DFT results

[GFN1-xTB (tight binding)] rock-salt InP [Fm-3m]: bulk modulus B0 = 99 GPa [expt.: bulk modulus = 130 GPa (NaCl, high-pressure phase, extrapolated to zero pressure, ADXD)]
[MACE-MPA-0 (machine-learned potential)] Sn2Ge5Si5 [P3m1], +3% uniaxial strain along [11-20]: E_strained − E_unstrained = 5.488 meV/atom, longitudinal stress in uniaxial tension (+) or compression (−) = 2.418 GPa
[PET-MAD-S 1.6 (machine-learned potential)] hcp Ru [P63/mmc], at 6 GPa: average volume per atom = 13 A^3/atom [expt.: Ru (P63/mmc) at ambient pressure: volume = 13.57 Å³/atom (diffraction)]
[PET-MAD-S 1.6 (machine-learned potential)] HfTiO4 [Pmmm]: average volume per atom = 12 A^3/atom